DFT results

compound; space group; case; theory; remark; result; experimental value
zinc-blende indium phosphide; -; -; HSEsol; -; calculated energy gap 1.4 eV; band gap = 1.35 eV (300 K)
CoCu; Pm-3m; -; rev-vdW-DF2; -; calculated energy gap 0.0 eV; -
Zr3Mn3Bi2 intermetallic; R32; -; DFT (PBE); -; average volume per atom 20 Å³/atom; -
strontium calcium ruthenium oxide (SrCaRu2O6); I-42m; -; DFT (PBEsol); -; magnetic moment 0.3 μB per atom; -
Ag3CdNiSe4; P-43m; +1% uniaxial strain along [001], other dimensions held; DFT-LDA; -; magnetic moment 0.1 μB per atom; -
Zn6P3As; R-3m; -; PET-MAD-S 1.6 (machine-learned potential); -; bulk modulus 76 GPa; -
hafnium vanadium tin selenide (Hf2VSnSe8); P-3m1; -; PBE+D3(BJ); -; "lattice parameter a 3.680 Å; cell length c 23.82 Å; mass per unit volume 6.885 g/cm^3; nearest-neighbor distance averaged over all atoms 2.639 Å"; -
FeCoNi2; Pmm2; +1.6% biaxial strain in the (010) plane; DFT (PBEsol); -; "lattice parameter a 3.529 Å; lattice constant b 3.440 Å; cell length c 10.59 Å; mass per unit volume 8.995 g/cm^3; nearest-neighbor distance averaged over all atoms 2.455 Å; shortest Co–X distance (X in the first shell) 2.446 Å"; -
vanadium tungsten oxide (VWO5); Amm2; -; DFT (PBEsol); -; magnetic moment 0.1 μB per atom; -
Si3Ge5; P-43m; -1% biaxial strain in the (001) plane; GFN1-xTB (tight binding); without LO-TO splitting; ω_max(Γ) 334 cm⁻¹; -
AlBNAs; P-6m2; -; r²SCAN+SOC; doubtful; hole eff. mass (directional harmonic avg.) 1.028 m0; -
tetragonal zirconia; -; -1.5% biaxial strain in the (110) plane; DFT (PBE); -; average volume per atom 11 Å³/atom; unstrained ZrO2 (P42/nmc): volume = 11.16 Å³/atom (diffraction)
Heusler FeCo2In; -; at 9 GPa; PET-OMat-S (machine-learned potential); without LO-TO splitting; ω_max(Γ) 255 cm⁻¹; -
indium gallium nitride (InGa3N4); Amm2; -1% biaxial strain in the (010) plane; DFT (PBE); -; "lattice parameter a 3.269 Å; lattice constant b 6.661 Å; cell length c 9.287 Å; mass per unit volume 6.241 g/cm^3; nearest-neighbor distance averaged over all atoms 1.982 Å; shortest N–X distance (X in the first shell) 1.937 Å"; -
tetragonal perovskite SRO; I4/mcm; +1% uniaxial strain along [110]; PET-OMat-S (machine-learned potential); -; average volume per atom 12 Å³/atom; unstrained SrRuO3 (Pnma): volume = 12.08 Å³/atom (diffraction)
Sn2S3Se; P3m1; -3.6% biaxial strain in the (0001) plane, other dimensions held; PBE+D3(BJ); -; "nearest-neighbor distance averaged over all atoms 2.573 Å; shortest S–X distance (X in the first shell) 2.553 Å; distance from sulfur to the furthest atom in its first coordination sphere 2.560 Å"; -
titanium bismuth sulfide (TiBi2S6); Fdd2; +0.75% biaxial strain in the (001) plane; DFT (PBE); -; average volume per atom 36 Å³/atom; -
yttrium scandium aluminum nitride (YScAlN3); C2/m; at 1.5 GPa; DFT (PBE); -; electron band mass 0.30 m0; -
Fe2PtNi intermetallic; Pmmm; -; DFT (PBEsol); -; "average DOS within approximately ±0.2 eV of the Fermi level 0.640 states/eV per atom; mean carrier speed at the Fermi energy 4.047 10⁵ m/s; spin polarization near the Fermi level -40.04 %; largest atomic spin magnetic moment 2.670 μ_B"; -
cobalt nickel silicide (CoNiSi4); C2/m; -2.4% uniaxial strain along [100]; PET-OMat-S (machine-learned potential); -; "E_strained − E_unstrained 3.892 meV atom⁻¹; σ_uniaxial (tensile > 0) -4.115 GPa"; -
beryllium zinc oxide (Be3ZnO4); I-42m; +0.5% biaxial strain in the (001) plane; PET-MAD-S 1.6 (machine-learned potential); -; average volume per atom 8 Å³/atom; -
rock-salt lithium iodide; -; -; DFT (PBEsol); -; calculated smallest direct gap 4.113 eV; band gap = 6.1 eV (NaCl structure)
hafnium titanium boride (Hf3TiB4); Cmmm; -; DFT (PBEsol); -; "mass per unit volume 9.865 g/cm^3; nearest-neighbor distance averaged over all atoms 2.330 Å; lattice parameter a 6.674 Å; lattice constant b 9.445 Å; cell length c 3.346 Å; average B-site bond length (6 nearest neighbors) 2.363 Å"; -
rock-salt titanium nitride; Fm-3m; +2.25% biaxial strain in the (001) plane, other dimensions held; MEAM (force field); -; "E_strained − E_unstrained 21.11 meV atom⁻¹; mean in-plane stress (negative in compression) 14.70 GPa"; -
wurtzite mercury telluride; -; -; MACE-MPA-0 (machine-learned potential); -; "VRH shear modulus G 13.20 GPa; Young's modulus (Voigt–Reuss–Hill average) 35.19 GPa; elastic modulus C11 56.11 GPa; elastic modulus C12 30.39 GPa; elastic modulus C13 21.70 GPa; elastic modulus C33 56.59 GPa"; HgTe (F-43m): shear modulus = 14.7 GPa, Young's modulus = 39.4 GPa (290 K, Hill average from single-crystal stiffnesses)
germanium monoxide; -; 2D sheet; r2SCAN meta-GGA; -; electron affinity χ 3.2 eV; -
gallium niobium nitride (Ga3Nb3N8); Pm; +2% biaxial strain in the (100) plane, other dimensions held; DFT (PBE); -; "E_strained − E_unstrained 9.256 meV atom⁻¹; mean in-plane stress (negative in compression) 5.240 GPa"; -
lanthanum gadolinium oxide; P3m1; +2% biaxial strain in the (0001) plane; r²SCAN+rVV10; -; largest atomic spin magnetic moment 6.758 μ_B; -
InB3N2P2; P3m1; -; DFT-LDA; doubtful: it includes the strain energy of another functional's geometry; formation energy 0.4 eV atom⁻¹; -
Magnéli phase V5O9; P-1; +2.4% biaxial strain in the (001) plane; PET-OMat-S (machine-learned potential); -; "E_strained − E_unstrained 12.11 meV atom⁻¹; mean in-plane stress (negative in compression) 7.310 GPa"; -
yttrium scandium gallium nitride (Y2Sc3GaN6); P3m1; -; SevenNet-l3i5 (machine-learned potential); without LO-TO splitting; ω_max(Γ) 636 cm⁻¹; -
molybdenum tin telluride (MoSn2Te6); C2/m; -; LDA (VWN); -; calculated energy gap 0.0 eV; -